brownmillerite Ca2Fe2O5 by GGA-PBEsol => calculated smallest direct gap 0.15 eV
EuIr2Si2 in I4/mmm, No. 139 by r2SCAN+D3 (remark: in its own antiferromagnetic order) => total magnetic moment per atom 0.00 μ_B/atom
Eu3S4 in I-43d by optB88-vdW => μ_spin(Eu) 6.45 Bohr magnetons
Fe2GeO4 in Fd-3m by rev-vdW-DF2 => formation energy -1.37 eV atom⁻¹
1T-NiTe2 in P-3m1, No. 164 by LAK => μ_spin(Ni) 0.00 Bohr magnetons
perovskite YTiO3 by LAK => bulk modulus B0 187 GPa; vs experimental value: bulk modulus = 163 GPa (orthorhombic perovskite (GdFeO3 type), 295 K, synchrotron powder XRD in diamond-anvil cell)
hcp Os by r2SCAN+D3 => bulk modulus B0 441 GPa; vs experimental value: bulk modulus = 411 GPa (hcp)
full-Heusler Co2MnSn by optB86b-vdW => a-axis lattice constant 5.940 Å; vs experimental value: a = 6.003 Å (Cu2MnAl type)
AlB2-type ErSi2 by OFR2 => formation energy -0.50 eV atom⁻¹
CsCl-type CsBr in Pm-3m by vdW-DF2 => frequency of the q = 0 transverse optical mode 68.0 cm^-1; vs experimental value: zone-centre TO phonon = 74 cm⁻¹ (infrared absorption maximum)
NaCeP2Se6 in P21/c, No. 14 by optB88-vdW => formation energy -0.77 eV atom⁻¹
cubic Sc2O3 by vdW-DF3-opt2 => elastic constant C33 276 GPa, elastic constant C44 88.4 GPa, elastic constant C66 88.4 GPa
Eu2ZnGe2OS6 in P-421m, No. 113 by r2SCAN+rVV10 => formation energy -1.44 eV atom⁻¹
half-Heusler DyNiSb by LAK => volume per atom 21.9 Å³ per atom; vs experimental value: volume = 20.92 Å³/atom (diffraction)
δ-Y2S3 by BLYP => formation energy -2.21 eV atom⁻¹; vs experimental value: formation enthalpy = -1180 kJ/mol (298 K)
beta-brass (CuZn) in Pm-3m, No. 221 by LAK => polycrystalline shear modulus G 43.6 GPa, E_iso 117 GPa, polycrystalline Poisson's ratio ν 0.338, elastic constant C11 136 GPa, elastic constant C12 112 GPa, elastic constant C13 112 GPa; vs experimental value: shear modulus = 36.9 GPa (298 K, Hill average of single-crystal elastic constants, ultrasonic), Poisson's ratio = 0.356 (298 K, adiabatic, Hill average of single-crystal elastic constants, ultrasonic), C11 = 140 GPa (0 K, ultrasonic pulse-echo down to 4.2 K), C12 = 109.7 GPa (bcc, single crystal, ordered); CuZn (bcc): Young's modulus = 98.067 GPa (polycrystal)